{"compound": "MgSiO3", "space_group": "C2/m", "system": "+0.8% biaxial strain in the (001) plane", "experiment": "unstrained MgSiO3 (enstatite, Pbca): band gap = 8.8 eV (300 K, normal-incidence specular reflectance)", "method": "DD-RSH-CAM", "theoretical smallest valence-to-conduction band gap at the same k-point [eV]": 9.042}
{"compound": "KRb3Ag4Se4", "space_group": "I4mm, tetragonal", "system": "+5.4% shear strain between [001] and [110]", "method": "r2SCANh", "theoretical smallest valence-to-conduction band gap at the same k-point [eV]": 1.498, "E(ε) − E(0) [meV/atom]": 2.515, "tangential stress [GPa]": 0.538}
{"compound": "MgGeO3", "space_group": "P21/m, monoclinic", "system": "+3.6% biaxial strain in the (001) plane, other dimensions held", "experiment": "unstrained MgGeO3 (Pbca): optical gap = 5.68 eV (polycrystal, 295 K, diffuse reflectance)", "method": "HSE06+D3", "theoretical smallest valence-to-conduction band gap at the same k-point [eV]": 5.070, "E(ε) − E(0) [meV/atom]": 25.70, "mean in-plane stress (negative in compression) [GPa]": 9.160}
{"compound": "CdCl2", "space_group": "P3m1", "experiment": "CdCl2 (R-3m): band gap = 6.4 eV (single crystal, near-normal-incidence reflectance)", "method": "DD-r2SCANH", "theoretical smallest valence-to-conduction band gap at the same k-point [eV]": 6.579}